| formula | space group | theory | equilibrium volume V0 from ML force field relaxation only (no DFT relaxation) [A^3/atom] | formation energy from a machine-learning potential on its own relaxed structure without DFT relaxation [eV/atom] | MLIP energy above competing phases (MLIP-relaxed structure, no DFT relaxation) [meV/atom] | experiment |
|---|---|---|---|---|---|---|
| B2O3 | No. 15 | a learned potential, on a structure that the potential relaxed and DFT didn't | 11.47 | -2.639 | 48 | B2O3 (P3121): volume = 9.05 Å³/atom (diffraction); B2O3 (phase not stated): formation enthalpy = -1273 kJ/mol (298 K) |
| Pt3CdGa5 | No. 156 | a learned potential, on a structure that the potential relaxed and DFT didn't | 17.85 | -0.531 | 53 | - |
| SrAl4S7 | No. 173 | a learned potential, on a structure that the potential relaxed and DFT didn't | 22.06 | -1.491 | 85 | - |
| Li12BeTe3F8 | No. 217 | a learned potential, on a structure that the potential relaxed and DFT didn't | 12.61 | -2.450 | 69 | - |